Within r2SCAN, Zr5CuSb3 (P63/mcm) is found to have an energy of formation of -0.78 eV/atom.

Within r2SCAN+D4, Bi(TeO3)F (P21/c) is found to have an energy of formation of -1.55 eV/atom.

Ba2SrTeO6 (R-3) was studied in HSE06, where its energy of formation equals -2.37 eV/atom.

B2 ScRu (Pm-3m) was studied in r2SCAN, where its energy of formation equals -0.57 eV/atom. In experiments on ScRu (Pm-3m), the formation enthalpy is -89 kJ/mol (give or take 0.023, by direct synthesis calorimetry).

Na8S3 (P-3m1) was studied in PBEsol, where its energy of formation equals -0.83 eV/atom.

NaYTe2 (R-3m) was studied in r2SCAN, where its energy of formation equals -1.59 eV/atom.

Within r2SCAN+rVV10, NaCuZrTe3 (Cmcm) is found to have an energy of formation of -0.86 eV/atom.

Rb3Cu3As2 (R-3m) was studied in r2SCAN+rVV10, where its energy of formation equals -0.35 eV/atom.